formula	case	method	mean atomic volume [Å³ per atom]	measured
tetragonal rutile stannic oxide	-0.75% (100) biaxial strain	MACE-MPA-0 (machine-learned potential)	12.5	unstrained SnO2 (P42/mnm): volume 11.91 Å³/atom (diffraction)